Calculated properties

We ran LDA on CoV2S2Se2 (space group Cm, no. 8) and found that its volume is 14 Å^3/atom. We ran PBEsol on PtNi3Ge4 (space group Pm) (+0.75% biaxial strain in the (100) plane) and found that its volume is 14 Å^3/atom. We ran PET-OMat-S (machine-learned potential) on cubic lead(II) zirconate (under an applied pressure of 8 GPa) and found that its volume is 14 Å^3/atom. Experiment gives PbZrO3 (Pbam) at ambient pressure a volume of 14.25 Å³/atom (300 K, diffraction). We ran PBEsol on InGa6P2Sb5 (space group R3m, no. 160) and found that its volume is 27 Å^3/atom. We ran PBE on IrCo3GeSi3 (space group R3) (at 7.5 GPa) and found that its volume is 12 Å^3/atom. We ran rev-vdW-DF2 on Sn3C2Ge (space group P3m1, no. 156) and found that its volume is 20 Å^3/atom. When ZrTiSi2 (space group Pmc21) (-2.4% biaxial strain in the (001) plane) is calculated with SevenNet-l3i5 (machine-learned potential), the volume is 16 Å^3/atom. We ran SevenNet-l3i5 (machine-learned potential) on TiIrPd2Si4 (space group Pm, no. 6) and found that its volume is 15 Å^3/atom. When GdTiO3 (space group Pm-3m, no. 221) is calculated with PBEsol, the volume is 12 Å^3/atom. When WReS4 (space group P-6m2, no. 187) is calculated with LDA, the volume is 17 Å^3/atom. We ran PET-OMat-S (machine-learned potential) on Ti2NbAl5 (space group Pmm2, no. 25) ((100)-plane biaxial strain: -1%) and found that its volume is 16 Å^3/atom. When Ba2P (space group R-3m, no. 166) is calculated with r²SCAN+D3(BJ), the volume is 50 Å^3/atom.